| crystal | symmetry | case | method | result | measured |
|---|---|---|---|---|---|
| NaZr2(AsO4)3 | R-3c | - | HSE06 | computed electronic band gap 5.98 eV | - |
| LiMgFeF6 | P42nm | - | PBE+U | cell volume per atom 11.4 Å³ per atom | - |
| NbSiS2Br6 | P-1 | - | HSE06 | computed minimum direct energy gap 2.62 eV | - |
| rhombohedral Ba-Pt-Ag-Zn compound Ba$_2$Pt$_9$Ag$_2$Zn$_6$ | R-3m, no. 166 | - | HSE06 | computed electronic band gap 0.00 eV | - |
| tetragonal Tl$_2$TeCl$_4$ | P4/mmm, no. 123 | - | HSE06 | computed electronic band gap 2.00 eV | - |
| tetragonal AgSrSeF | P4/nmm, no. 129 | - | r2SCAN | crystal density 6.04 g/cm³; formation energy ΔE$_{cp}$ relative to the most competing phases -30 meV per atom; cohesive energy (E$_{coh}$) 4.28 eV per atom | - |
| tetragonal rubidium silver copper fluoride (Rb$_2$AgCuF$_6$) | I4/mmm, no. 139 | - | r2SCAN | net magnetization 0.00 μB/atom | - |
| orthorhombic magnesium platinum oxide (MgPt$_3$O$_6$) | Cmmm, no. 65 | - | r²SCAN+rVV10 | computed electronic band gap 0.57 eV | - |
| tetragonal NaY(CO$_3$)$_2$ | P-42m, no. 111 | - | r2SCAN | cell volume per atom 16.3 Å³ per atom | - |
| orthorhombic Y-Ir-Ga compound YIrGa | Pnma, no. 62 | - | r2SCAN | crystal density 10.25 g/cm³; cohesive energy (E$_{coh}$) 5.64 eV per atom; DOS(E$_F$) 0.54 per eV per atom | - |
| beta-Fe2O(PO4) | I41/amd | - | r²SCANh | cell volume per atom 11.1 Å³ per atom | volume = 11.08 Å³/atom (293 K, diffraction) |
| monoclinic LiMo$_3$AsS$_5$ | Cm, no. 8 | - | r2SCAN | computed minimum direct energy gap 1.49 eV | - |
| trigonal RbFe(SO$_4$)$_2$ | P-3, no. 147 | - | r²SCAN+U | formation energy from the elements -1.80 eV per atom | - |
| YTiTaO6 | Cm | - | r2SCAN | shear modulus 68 GPa; modulus of elasticity 176 GPa | - |
| tetragonal LiBaSF | P4/nmm, no. 129 | - | the Bethe-Salpeter equation (on r²SCAN's bands) | S$_1$ exciton binding energy (BSE) 0.628 eV; first bright exciton energy above S$_1$ 212 meV; total oscillator strength f$_{tot}$ of the first bright exciton 1.03 per nm³; lowest bright exciton oscillator strength for optimally polarised light 1.5 per nm³; E(S$_1$) − E(T$_1$) 76.0 meV | - |
| orthorhombic SbTeBr | Pnma, no. 62 | - | HSE06 | computed electronic band gap 1.47 eV | - |
| hexagonal LaHSe | P6$_3$/mmc, no. 194 | - | r²SCAN+rVV10 | crystal density 6.19 g/cm³; formation energy ΔE$_{cp}$ relative to the most competing phases -109 meV per atom; cohesive energy (E$_{coh}$) 4.87 eV per atom | - |
| trigonal cesium rhenium fluoride (Cs$_2$ReF$_6$) | P-3m1, no. 164 | - | r²SCAN+rVV10 | computed electronic band gap 2.67 eV | - |
| monoclinic Lu$_4$B$_2$O$_9$ | P2$_1$/c, no. 14 | - | PBE0 | computed electronic band gap 7.30 eV | - |
| orthorhombic scandium osmium telluride (Sc$_7$Os$_2$Te$_2$) | Imm2, no. 44 | nonmagnetic calculation | r2SCAN | incompressibility 84 GPa | - |
| CeNi4B | P6/mmm | - | PBE | cell volume per atom 12.7 Å³ per atom | - |
| La3RuO4N2 | Pc | - | r2SCAN | current spin polarization along the optimal direction 0.0 %; maximal altermagnetic spin-splitting energy 0.00 eV; average altermagnetic spin splitting 0.000 eV; energy of the lowest non-altermagnetic order relative to the lowest altermagnetic order -4.4 meV per magnetic atom | - |
| monoclinic Hf(SeO$_3$)$_2$ | P2$_1$/c, no. 14 | - | HSE06 | computed minimum direct energy gap 5.85 eV; computed band gap in the presence of spin-orbit coupling 5.84 eV; crystal density 4.90 g/cm³; formation energy ΔE$_{cp}$ relative to the most competing phases -105 meV per atom | - |
| Tl2TeCl6 | P21/c | - | r²SCAN+rVV10 | crystal density 4.93 g/cm³; formation energy ΔE$_{cp}$ relative to the most competing phases -47 meV per atom; cohesive energy (E$_{coh}$) 2.71 eV per atom | - |